Simulation summary

rigid-ion Morse (force field) gives K2NiF4-type strontium orthotitanate (at a pressure of 15 GPa) a cell volume per atom of 12.5 Å³/atom. In experiments on Sr2TiO4 (I4/mmm) at ambient pressure, the volume is 13.58 Å³/atom (diffraction).